First-principles data

* tetragonal HfIn5Pt [P4/mmm, No. 123]: PET-OMat-S (machine-learned potential) lowest optical phonon at the zone centre (negative if imaginary) 55.56 cm⁻¹
* tetragonal FeGaNi2 [P4/mmm, No. 123]: HISS theoretical band gap 0.00 eV
* Sr2AuBiO6 [C2/m]: HSE06 hybrid DFT theoretical band gap 3.07 eV
* monoclinic HfK2Li2S4 [C2/m, No. 12], using the K2Li2HfSe4 cell parameters: SCAN theoretical smallest direct gap 2.014 eV
* cubic CrRh2S4 [Fd-3m, No. 227]: AM05 theoretical band gap 0.00 eV
* orthorhombic Pb3S4Sn [Pmn21, No. 31]: r2SCAN meta-GGA lattice constant a 11.90 Å, lattice constant b 5.996 Å, lattice constant c 5.977 Å, density 6.764 g/cm³, mean distance to the nearest neighbour 2.793 Å
* orthorhombic CuPd2Sn [Pmmn, No. 59]: r2SCAN meta-GGA volume 15.4 Å³ per atom
* orthorhombic CoNi4PtW6 [Amm2, No. 38], -1.5% equibiaxial strain in (100): GGA-PBEsol density of states within about 0.4 eV of the Fermi level 0.780 states/eV per atom, energy relative to the unstrained cell 11.89 meV/atom, mean in-plane stress, positive in tension -9.791 GPa
* rhombohedral Ta2V3W [R-3m, No. 166], -2% equibiaxial strain in (11-20): r2SCAN meta-GGA volume 15.2 Å³ per atom
* Co7CuN2 [P4/mmm]: LAK (remark: doubtful: it includes the strain energy of another functional's geometry) formation energy 0.11 eV per atom
* trigonal Cd5S3Se3Zn [P3m1, No. 156]: GGA-PBEsol volume 25.5 Å³ per atom
* GaS [R-3m], +2.4% uniaxial strain along [11-20]: PET-OMAD-S+D3(BJ) (machine-learned potential) volume 20.5 Å³ per atom [observed: unstrained GaS (P63/mmc): volume 21.57 Å³/atom (diffraction)]
* layered perovskite O4Sr2V, -0.75% equibiaxial strain in (001): PBEsol+DMFT largest lasting moment of a d shell in the paramagnet 0.667 μB, largest instantaneous moment of a d shell 1.577 μB, mass enhancement of the quasiparticles 2.075
* cubic AuInZr [P-43m, No. 215]: EV93 density of states within about 0.4 eV of the Fermi level 0.803 states/eV per atom
* Ge5Se4Te [Immm]: GGA-PBEsol formation energy -0.19 eV per atom
* hexagonal AsC2Mn4Ni [P-6m2, No. 187], +1.6% equibiaxial strain in (11-20): GGA-PBEsol volume 10.6 Å³ per atom